Sc$_2$Si$_3$ (Fdd2, No. 43) was studied in r2SCAN, where its bulk elastic modulus equals 108 GPa. Within r2SCAN+U, cubic FeBaO$_3$ is found to have a bulk elastic modulus of 149 GPa. When it is measured, the bulk modulus is 120 GPa (powder X-ray diffraction in a diamond-anvil cell to 50 GPa). Within r2SCAN, PbTe2 (I4/mcm) is found to have a bulk elastic modulus of 40 GPa. Within r2SCAN+rVV10, MgGa2SiN4 (Pmn21) is found to have a bulk elastic modulus of 196 GPa. Tm$_4$Na$_5$Si$_4$O$_{16}$F (I$\bar{4}$, No. 82) was studied in r2SCAN+rVV10, where its bulk elastic modulus equals 129 GPa. Within r2SCAN+rVV10, SrNaAs (P$\bar{6}$2m, No. 189) is found to have a bulk elastic modulus of 39 GPa. GaBa$_3$O (Pm$\bar{3}$m, No. 221) was studied in r2SCAN+rVV10, where its bulk elastic modulus equals 37 GPa. LiMnPO4 (Pnma) was studied in r2SCAN+U, where its bulk elastic modulus equals 92 GPa. Within r2SCAN+rVV10, Cs2AgSbCl6 double perovskite (Fm-3m) is found to have a bulk elastic modulus of 32 GPa. AgTlO$_2$ (R$\bar{3}$m, No. 166) was studied in r2SCAN, where its bulk elastic modulus equals 105 GPa. Within r2SCAN, Lu$_2$Ba$_3$O$_5$Te (P4/mmm, No. 123) is found to have a bulk elastic modulus of 76 GPa. PtIr$_7$ (R$\bar{3}$m, No. 166) was studied in r2SCAN+rVV10, where its bulk elastic modulus equals 376 GPa. Within r2SCAN+U, Fe$_{19}$Si$_{12}$O$_{48}$ (P$\bar{1}$, No. 2) is found to have a bulk elastic modulus of 134 GPa. GaEr$_3$S$_6$ (Cmc2$_1$, No. 36) was studied in r2SCAN, where its bulk elastic modulus equals 73 GPa. Within r2SCAN, SrSn3S4 (R3m) is found to have a bulk elastic modulus of 24 GPa. Within r2SCAN, ZrHf$_3$N (C2/m, No. 12) is found to have a bulk elastic modulus of 135 GPa. Mg$_2$CaSb$_2$ (P$\bar{3}$m1, No. 164) was studied in r2SCAN, where its bulk elastic modulus equals 43 GPa. Within r2SCAN, RuNiLaSrO$_6$ (Pc, No. 7) is found to have a bulk elastic modulus of 162 GPa. Within r2SCAN, Pt$_4$ZrMg (F$\bar{4}$3m, No. 216) is found to have a bulk elastic modulus of 202 GPa. Within r2SCAN, Ru$_2$NbGd (P4/mmm, No. 123) is found to have a bulk elastic modulus of 161 GPa. Mo$_3$Te$_3$Se (R$\bar{3}$, No. 148) was studied in r2SCAN+rVV10, where its bulk elastic modulus equals 38 GPa. AlY$_2$Ge$_2$Si (Pnma, No. 62) was studied in r2SCAN, where its bulk elastic modulus equals 78 GPa. Within r2SCAN+rVV10, In$_2$Ag$_2$Te$_3$S (C2, No. 5) is found to have a bulk elastic modulus of 45 GPa. As$_2$SO$_6$ (P2$_1$2$_1$2, No. 18) was studied in r2SCAN+D4, where its bulk elastic modulus equals 26 GPa. Ru$_2$V$_2$Ge (R$\bar{3}$m, No. 166) was studied in r2SCAN, where its bulk elastic modulus equals 253 GPa. Mo$_{13}$Ti$_3$ (C2/m, No. 12) was studied in r2SCAN+rVV10, where its bulk elastic modulus equals 245 GPa. Within PBEsol, CoN (F-43m) is found to have a bulk elastic modulus of 277 GPa. Within r2SCAN+rVV10, AuPb2Sn (I-42m) is found to have a bulk elastic modulus of 62 GPa. InMgF$_5$ (C2/c, No. 15) was studied in r2SCAN, where its bulk elastic modulus equals 94 GPa. GaWTi$_2$ (Fm$\bar{3}$m, No. 225) was studied in r2SCAN, where its bulk elastic modulus equals 170 GPa. Within r2SCAN, Nb3Pd (Pm-3n) is found to have a bulk elastic modulus of 195 GPa. Tl$_7$Dy (Fm$\bar{3}$m, No. 225) was studied in r2SCAN, where its bulk elastic modulus equals 43 GPa.